Simulation summary

| Crystal | Symmetry | Case | Functional | Remark | Result | experiment |
|---|---|---|---|---|---|---|
| Al2YScN4 | R3m | - | PBEsol | - | ΔHf -1.52 eV/atom | - |
| ZnSiN2 | P3m1 | +2% biaxial strain in the (0001) plane, other dimensions held | PBEsol+U | - | hole effective mass (harmonic mean over directions) 0.676 m0; energy relative to the unstrained structure 10.71 meV/atom; direction-averaged in-plane stress σip (positive for tension) 8.629 GPa | - |
| ordered Ga0.5Al0.5N | P4/mmm | -2.4% biaxial strain in the (001) plane | PBEsol | - | out-of-plane strain normal to (001) 2.202 % | - |
| NaCl-type SnSb | - | - | PBEsol | doubtful | G_Hill 23.62 GPa; Hill-averaged Young's modulus 62.58 GPa; Poisson's ratio (Voigt–Reuss–Hill average) 0.325; speed of sound (longitudinal, polycrystalline) 3.584 km/s; aggregate shear-wave velocity VS 1.826 km/s; Debye temperature from elastic constants 200.2 K | SnSb (rhombohedral, incommensurately modulated superlattice, R-3m): Debye temperature 208 K (calorimetric, specific heat) |